Within GGA-PBEsol, Pb$_{2}$HfZrO$_{6}$ in P4/mmm (remark: doubtful) is found to have a mean electron effective mass of 0.26 electron masses. As measured, Pt (Fm-3m) has a plasma energy of 5.15 eV (fcc, optical). platinum (Pt) was studied in GGA-PBEsol, where its density of states within about 0.4 eV of the Fermi level equals 1.488 states/eV per atom, its Drude plasma energy (mean over directions) equals 8.919 eV and its resistivity times mean free path, ρλ (mean over directions) equals 3.443 10⁻¹⁶ Ω m². Within MACE-MPA-0 (machine-learned potential), a neutral As vacancy (next to 2 Ti and 4 W) in TiWAs2 in Imm2 (under +1% of biaxial strain in the (010) plane ({100} on the underlying tetragonal axes), 36-atom cell, from the pure elements) is found to have a formation energy of 2.98 eV. Within LDA, TiVCo2Si2 in P21/m is found to have a lattice constant a of 5.912 Å, a lattice constant b of 3.573 Å, a lattice constant c of 6.711 Å, a density of 6.393 g/cm³, a mean distance to the nearest neighbour of 2.316 Å and a β of the conventional cell of 90.74 °. Within mBJ, InAl3O6 in Cm is found to have a calculated widest gap near the Fermi level of 5.089 eV and a calculated gap between filled and empty levels of 5.089 eV. When undoped LiSi2N3 (Cmc21) is measured, the optical gap is 6.4 eV (the energy of exciton creation, at an unstated temperature, by diffuse reflectance). Within r2SCAN+D4, neutral interstitial hydrogen (H$_{i}$) in LiSi$_{2}$N$_{3}$ in Cmc2$_{1}$ (cell size N$_{atoms}$ = 36) is found to have a calculated widest gap near the Fermi level of 3.307 eV and a calculated gap between filled and empty levels of 1.492 eV. Within r²SCAN, the (110) surface of chalcopyrite MgSiP2 in I-42d (4.1 Å film) is found to have a surface energy of 0.76 J/m². Within GGA-PBEsol, substitutional nitrogen on the carbon site (NC) (site 3 of 5) in TaSi$_{4}$C$_{5}$ in P3m1 (1 of 20 replaced) is found to have a density of states within about 0.4 eV of the Fermi level of 0.223 states/eV per atom. Within GGA-PBEsol, a (111) slab of germanium (Ge) (slab thickness 13.1 Å, H-passivated) is found to have a distance between the film's outermost nuclei other than H of 10.56 Å and a shortest distance between two atoms other than H of 2.449 Å. the In$_{4}$GaPAs$_{4}$ (100) surface in I-4m2 (8.4 Å slab) was studied in HSE06, where its calculated band gap equals 1.61 eV. An atomically thin sheet of NbSSe in P-3m1 (4-layer-thick film) was studied in GGA-PBEsol, where its work function equals 5.76 eV. the WMoN$_{2}$ (10-10) surface in P-3m1 (4.9 Å slab) was studied in GGA-PBE (remark: doubtful), where its density of states within about 0.2 eV of the Fermi level equals 0.436 states/eV per atom. As measured, WS2 (R3m) has an electron affinity of 3.62 eV (film, 1 layer, inverse photoemission with UPS). Within rVV10, an atomically thin sheet of tungsten disulphide (WS$_{2}$) in P6$_{3}$/mmc (1L) is found to have an electron affinity of 3.87 eV. Within GGA-PBEsol, a neutral lithium antisite on the sodium site (LiNa) in NaLiAu$_{2}$Ge$_{2}$ in Imm2 (supercell size: 24 atoms, reference: pure elements) is found to have a formation energy of -0.29 eV. the In$_{2}$AlP$_{3}$ (010) surface in Imm2 (6.1 Å slab) was studied in HSE06@PBE, where its calculated smallest direct gap equals 1.668 eV. In the lab, the (110) surface of AlSb (F-43m) shows a work function of 4.86 eV (single crystal, (110) face, p-type, cleaved facet). Within LDA, a (110) slab of aluminium antimonide (AlSb) (6.5 Å slab) is found to have a work function of 5.15 eV.